DFT results

When vacancy-ordered double perovskite rubidium hexachlorostannate(IV) (-3% uniaxial strain along [110]) is calculated with DFT (r2SCAN), the lowest optical phonon at the zone centre (negative if imaginary) is 20.34 cm⁻¹, the mean electronic relative permittivity is 2.771 and the long-wavelength refractive index (mean over directions) is 1.665. Experiment gives unstrained Rb2SnCl6 (Fm-3m) a refractive index of 1.665 (powder, at 589 nm, grain immersion in white light).
We ran PET-OMat-S (machine-learned potential) on orthorhombic Ag5NiSn2 (space group No. 59) (+1.6% biaxial strain in the (100) plane, other dimensions held) and found that its energy relative to the unstrained cell is 4.613 meV/atom and its mean in-plane stress, positive in tension is 2.449 GPa.